HfVCl8 (P2) by DFT-LDA (remark: doubtful: it includes the strain energy of another functional's geometry) → enthalpy of formation -1.66 eV atom⁻¹
VW3GeSi7 (Imm2, orthorhombic) by SevenNet-0 (machine-learned potential) → Hill shear modulus 62.20 GPa, aggregate Young's modulus Y (VRH) 169.1 GPa
Ni3PtGeSi3 (Pm, monoclinic) by DFT (PBEsol) → average DOS within approximately ±0.2 eV of the Fermi level 0.314 states/eV per atom
ZrS2 (zirconium sulfide), two-dimensional crystal by r2SCAN meta-GGA (remark: without LO-TO splitting) → highest-frequency Γ mode without LO–TO splitting 348 cm^-1
PbSnO3 (lead tin oxide) (Amm2, orthorhombic) by GW (G₀W₀@PBEsol) → calculated smallest direct gap 3.064 eV; vs expt.: PbSnO3 (Fd-3m): band gap = 2.8 eV (powder, UV-vis diffuse reflectance)
PbGe2SiS5 (Cm, monoclinic) by RPBE (remark: doubtful: it includes the strain energy of another functional's geometry) → enthalpy of formation -0.21 eV atom⁻¹
AlGa2AsSb2 (Imm2, orthorhombic), biaxially strained by -3% in the (001) plane by vdW-DF-cx → calculated VBM–CBM gap 0.16 eV
Pb2TiSnO6 (P4mm), +1.2% biaxial strain in the (110) plane by DFT (PBE) → calculated smallest direct gap 2.052 eV
rock-salt TiN (Fm-3m), +1% uniaxial strain along [110] by DFT (PBEsol) → crystallographic density Dx 5.501 g cm⁻³, average nearest-neighbor distance ⟨dNN⟩ 2.099 Å, shortest N–neighbor distance in the first coordination shell 2.099 Å, d_max from N to its first coordination shell 2.109 Å, average transverse strain -0.243 %; vs expt.: unstrained TiN (NaCl (B1) type, Fm-3m): density = 5.398 g/cm³ (298 K, theoretical density)
Sn3SiO8 (R-3, rhombohedral), biaxially strained by -1.5% in the (10-10) plane by DFT (PBE) → atomic volume 10.2 A^3/atom
MnCoO2 (I41/amd) by DFT (PBEsol) → atomic volume 9.5 A^3/atom
Nb4BCTe2 (P-3m1, trigonal) by SevenNet-0 (machine-learned potential) → enthalpy of formation -0.55 eV atom⁻¹
HfTiSiGeO8 (I-4m2) by MACE-MPA-0 (machine-learned potential) → atomic volume 10.9 A^3/atom
Sc3AlGe (scandium aluminum germanide) (Pm-3m, cubic) by DFT-LDA → Hill shear modulus 41.89 GPa, aggregate Young's modulus Y (VRH) 104.6 GPa, elastic stiffness c11 191.6 GPa, elastic stiffness c12 8.22 GPa, elastic stiffness c44 23.26 GPa, Voigt-Reuss-Hill Poisson ratio ν_VRH 0.249
K2VNbO6 (potassium vanadium niobium oxide) (Fm-3m, cubic) by r2SCAN meta-GGA (remark: doubtful) → average electron effective mass 0.43 m_e
SrZrRu2Si2 (strontium zirconium ruthenium silicide) (P4mm, tetragonal) by DFT (PBE) → atomic volume 20.7 A^3/atom
C (Fd-3m, cubic), biaxially strained by -1.5% in the (111) plane by DFT (PBE) → lattice parameter a 3.540 Å, crystallographic density Dx 3.598 g cm⁻³, average nearest-neighbor distance ⟨dNN⟩ 1.528 Å, shortest C–neighbor distance in the first coordination shell 1.528 Å, d_max from C to its first coordination shell 1.548 Å, (111) out-of-plane strain 0.164 %; vs expt.: unstrained C (diamond, Fd-3m): a = 3.56 Å, density = 3.515 g/cm³ (293 K)
MoReS4, sheet by DFT (PBEsol) → lattice parameter a 3.082 Å, cell parameter along the b axis 5.455 Å, average nearest-neighbor distance ⟨dNN⟩ 2.377 Å, vertical height h between the lowest and highest atoms 3.294 Å
Mn2SeSO8 (Amm2, orthorhombic), ferromagnetic by rSCAN → calculated VBM–CBM gap 1.63 eV
InS (indium sulfide) (P63mc, hexagonal) by DFT (PBE) (remark: doubtful) → average DOS within approximately ±0.2 eV of the Fermi level 0.385 states/eV per atom
Ti2PSn (P63/mmc, hexagonal) by PET-OMat-S (machine-learned potential) → atomic volume 18.1 A^3/atom
Sc3Al2N5 (scandium aluminum nitride) (Immm, orthorhombic) by DFT (PBEsol) (remark: doubtful) → mean clamped-ion dielectric constant 8.805
RbNbO3 (rubidium niobium oxide) (Amm2, orthorhombic), lattice parameters set to KNbO3 values by DFT (PBE) → calculated VBM–CBM gap 2.30 eV
CuNiP (copper nickel phosphide) (P-62m, hexagonal) by DFT-LDA → average DOS within approximately ±0.2 eV of the Fermi level 0.511 states/eV per atom
TiHf2NbSi4 (titanium hafnium niobium silicide) (Pmmm, orthorhombic) by PET-OMat-S (machine-learned potential) → lowest zone-center optical phonon frequency (negative if imaginary) -30.96 cm^-1
B1 RbCl by DFT (PBE) → calculated smallest direct gap 4.834 eV; vs expt.: band gap = 8.2 eV (NaCl type)
PbSnO2 (lead tin oxide) (P4mm, tetragonal) by DFT-LDA (remark: doubtful: it includes the strain energy of another functional's geometry) → enthalpy of formation -1.38 eV atom⁻¹
SnS (tin sulfide), two-dimensional crystal by HSE06 hybrid DFT → calculated smallest direct gap 1.943 eV
Ir-Cu-Al compound IrCuAl3 (P3m1, trigonal) by PET-OMat-S (machine-learned potential) → enthalpy of formation -0.59 eV atom⁻¹
KScTi2O6 (potassium scandium titanium oxide) (Amm2, orthorhombic) by PBE0 → calculated VBM–CBM gap 4.76 eV
CaZn2Sb2 (calcium zinc antimonide) (P-3m1, trigonal), at 1.5 GPa by r2SCAN meta-GGA → atomic volume 24.8 A^3/atom; vs expt.: CaZn2Sb2 (P-3m1) at ambient pressure: volume = 25.50 Å³/atom (diffraction)
NiCoGeSi (Pmc21, orthorhombic), uniaxial strain ε = +3% along [100] by DFT (PBE) → atomic volume 12.8 A^3/atom